We ran PBE+U on inverse spinel NiFe2O4 [Imma] and found that its net spin moment is 0.29 μB per atom. In the lab, NiFe2O4 (inverse spinel, Fd-3m) shows a saturation moment per atom of 0.329 μB (extrapolated to 0 K).
When CuBaTeF [P4/nmm, no. 129] is calculated with r²SCAN0, the formation energy from the elements is -2.31 eV per atom.
When FeOCl [Pmmn] (on the r2SCAN+U+rVV10 structure) is calculated with RPA, the energy required to separate the solid into free neutral atoms is 4.03 eV per atom.
We ran r2SCAN on Sc2Co [I4/mcm] and found that its mean atomic volume is 18.8 Å³ per atom. In the lab, it shows a volume of 19.04 Å³/atom (diffraction).
We ran PBEsol on chalcopyrite cadmium silicon arsenide (r²SCAN-relaxed geometry) (remark: on the structure from r²SCAN) and found that its optical permittivity ε$_{opt}$ is 14.0. Experiment gives it an electronic permittivity of 11.6 (in the basal plane).
We ran r2SCAN on B2 cobalt aluminide and found that its formation energy from the elements is -0.54 eV per atom. In experiments on it, the formation enthalpy is -26.4 kcal/mol (CsCl type).
We ran optB88-vdW on CsOH [Cmc21] and found that its formation energy from the elements is -1.45 eV per atom. When CsOH (Cmcm) is measured, the formation enthalpy is -100.3 kcal/mol (298 K).
When Na6Si3OS8 [P21/c] (on the r2SCAN structure) is calculated with PBE0, the calculated bandgap energy is 5.30 eV. Experiment gives Na6Si3OS8 (monoclinic) a band gap of 3.57 eV.
We ran PBE+D3 on YbKSiS$_{4}$ [P2$_{1}$, no. 4] and found that its spin magnetic moment of Yb is 0.57 μ_B.
We ran LDA on Pb$_{2}$V$_{3}$O$_{18}$Se$_{5}$ [Pnma, no. 62] and found that its lattice parameter along the a axis is 16.180 Å, its unit-cell parameter b is 10.553 Å and its unit cell dimension c is 8.870 Å. Measurements on Pb2V3O18Se5 (Pnma) find a = 17.013, b = 10.71, c = 9.059 Å (293 K, diffraction, on the paper's own axes).
When marcasite iron ditelluride [Pnnm, no. 58] is calculated with MS2, the lattice parameter along the a axis is 5.194 Å, the unit-cell parameter b is 6.201 Å and the unit cell dimension c is 3.864 Å. In the lab, it shows a = 5.26 Å (ε, oP6, on the paper's own axes).
We ran r2SCAN on mercury indium selenide [I$\bar{4}$, no. 82] and found that its formation energy from the elements is -0.59 eV per atom.
When rhombohedral antimony telluride is calculated with HSE06, the calculated bandgap energy is 0.76 eV. Experimentally, it has a band gap of 0.3 eV (rhombohedral).
When tetragonal cesium superoxide [I4/mmm, no. 139] is calculated with PET-OMat (a learned potential that was trained on PBE), at its own relaxed structure and not DFT's, the formation energy from the elements is -0.87 eV per atom. Experimentally, it has a formation enthalpy of -68.4 kcal/mol (298 K).
We ran HISS on spinel zinc chromite (geometry optimized at the r²SCAN+U level) and found that its calculated direct band gap is 5.90 eV.
When C-type scandium oxide is calculated with r²SCAN0, the K$_{0}$ is 192 GPa. As measured, it has a bulk modulus of 189 GPa (powder, equation of state).
When B2 ZrRu [Pm-3m] is calculated with r²SCAN+D3, the formation energy from the elements is -0.73 eV per atom. When ZrRu (Pm-3m) is measured, the formation enthalpy is -150 kJ/mol (calorimetry).
When delafossite copper gallium oxide is calculated with r²SCAN0, the highest vibrational frequency at Γ including longitudinal-transverse optical splitting is 792 cm⁻¹.
We ran CAM-B3LYP on beta-ruthenium tetraphosphide [P$\bar{1}$, no. 2] (r²SCAN-relaxed geometry) and found that its calculated bandgap energy is 4.69 eV. Experiment gives it a band gap of 0.64 eV (h, triclinic, powder, 400 to 550 K, thermal gap, twice the resistivity activation energy, resistivity vs temperature).
When Tb$_{3}$Fe$_{5}$O$_{12}$ garnet is calculated with PBE+D3, the K$_{0}$ is 154 GPa.
When rock-salt indium monotelluride is calculated with rev-vdW-DF2, the mean atomic volume is 30.4 Å³ per atom. Measurements on it find a volume of 29.22 Å³/atom (diffraction).
We ran rVV10 on potassium hydroxide [P2$_{1}$/c, no. 14] and found that its calculated direct band gap is 3.62 eV.
When Cr23C6 [Fm-3m] is calculated with r²SCAN+D3, the net spin moment is 0.05 μB per atom.
We ran optB88-vdW on Cr7C3 [Pnma] and found that its lattice parameter along the a axis is 4.512 Å, its unit-cell parameter b is 6.881 Å and its unit cell dimension c is 12.080 Å. Experiment gives Cr7C3 (Pnma) a = 4.526, b = 7.01, c = 12.142 Å (diffraction, on the paper's own axes).
We ran BLYP on OsCa$_{3}$LiO$_{6}$ [R$\bar{3}$c, no. 167] and found that its spin magnetic moment of Os is 1.26 μ_B. In the lab, it shows an ordered moment of 2.2 μB (for Os, neutron powder diffraction).
We ran BLYP on C15 NbCr2 [Fd-3m] and found that its mean atomic volume is 14.4 Å³ per atom. When it is measured, the volume is 14.13 Å³/atom (diffraction).
When tetragonal thallium monosulfide [I4/mcm, no. 140] is calculated with r2SCAN, the lattice parameter along the a axis is 7.878 Å and the unit cell dimension c is 6.911 Å. In experiments on TlS (I4/mcm), a = 7.77, c = 6.79 Å (TlSe type, polycrystal, X-ray diffraction).
We ran r²SCANh on beryllonite (NaBePO4) [P21/c] and found that its formation energy from the elements is -2.70 eV per atom.
We ran HSE06 on rhombohedral perovskite lanthanum aluminate and found that its mean atomic volume is 10.8 Å³ per atom. Measurements on LaAlO3 (R-3c) find a volume of 10.85 Å³/atom (diffraction).
When cristobalite-like boron phosphate is calculated with vdW-DF2, the lattice parameter along the a axis is 4.412 Å and the unit cell dimension c is 6.745 Å. In experiments on BPO4 (I-4), a = 4.338, c = 6.651 Å (tetragonal, hydrothermally grown).
We ran vdW-DF3-opt2 on OsO2 [P42/mnm] and found that its net spin moment is 0.00 μB per atom.
We ran LAK on TeCl4 [C2/c] and found that its formation energy from the elements is -0.82 eV per atom. When it is measured, the formation enthalpy is -77.2 kcal/mol (298 K).